HoNi2Si2 (I4/mmm): calculated and measured properties

### Volume
| source | value | notes |
|---|---|---|
| r²SCAN | 14.59 Å³/atom | calculated |
| lab | 14.77 Å³/atom | diffraction |